Calculated properties

formula  space group  case  observed  method  remark  cell volume per atom [Å^3/atom]
fergusonite GdNbO$_4$  -  ε$_{biax}$ = +2% in the (001) plane  -  r²SCAN  -  12.9
silver mercury aluminum oxide (AgHgAl$_2$O$_4$)  P$\bar{6}$m2  -  -  LDA  -  11.2
C$_5$H$_3$I$_2$N  Fmm2  pressurized to 2 GPa  C5H3I2N (Fmm2) at ambient pressure: volume = 16.30 Å³/atom (148 K, diffraction)  r2SCAN+D3(BJ)  -  14.2
Ca-Pb compound CaPb$_2$  R$\bar{3}$m  -  -  GGA-PBEsol  -  32.9
Sn$_2$Si$_5$C$_6$Ge  R3m  pressurized to 7.5 GPa  -  GFN1-xTB (tight binding)  -  12.5
Ti2Pt3S3Se7  P3m1  -  -  rev-vdW-DF2  -  20.7
chromium chloride (CrCl$_2$)  Cmc2$_1$  -  CrCl2 (Pnnm): volume = 23.00 Å³/atom (diffraction)  HSE06+D3  not the ground state  23.7
β-O  R-3m  +2% biaxial strain in the (0001) plane  -  rVV10  doubtful: two programs disagree under rVV10  18.3
FeCo2PtNi4  Pmmm  -  -  HISS  -  12.4
CS$_2$  Cmce  -  -  rev-vdW-DF2  -  25.1
Fe2PdCo6  C2/m  -  -  GGA-PBEsol  -  11.1
CaPt2Al  P4/mmm  -  -  GGA-PBEsol  -  16.7
TaCoGe2  P4/nmm  -  -  GGA-PBEsol  -  14.3
bcc Nb  -  -  volume = 18.56 Å³/atom (diffraction)  CHGNet 0.3.0 (machine-learned potential)  -  18.5
copper indium antimonide (CuIn$_6$Sb$_2$)  P$\bar{6}$2m  P$\bar{6}$2m ordered phase, 42% dissimilar pairs  -  r²SCAN  -  26.4
silver calcium iodide (Ag$_2$CaI$_4$)  C2/m  -  -  PET-OMAD-S (machine-learned potential)  -  35.4
Zn$_4$O$_3$S  I$\bar{4}$2m  -  -  HSE  -  13.7
Ag-Sn compound Ag$_5$Sn  Amm2  -  -  r²SCAN  -  18.5
Co-Cu-Al compound CoCuAl  F$\bar{4}$3m  -  -  GGA-PBEsol  -  13.6
magnesium cadmium sulfide (MgCd$_3$S$_4$)  R$\bar{3}$m  -  -  SevenNet-l3i5 (machine-learned potential)  -  20.2
hafnium zirconium lead oxide (Hf$_2$ZrPbO$_8$)  P$\bar{4}$2m  -  -  GGA-PBEsol  -  11.3
bismuth indium fluoride (BiInF$_6$)  P3  -  -  SevenNet-l3i5 (machine-learned potential)  doubtful: it relaxed to a cell whose proportions differ from the given one's by over 8%  18.9
LaAlSe2  Cm  -  -  HSE  -  24.7
strontium platinum silicide (Sr$_2$Pt$_6$Si)  C2/m  uniaxial [100] strain of +3%  -  HSE  -  18.8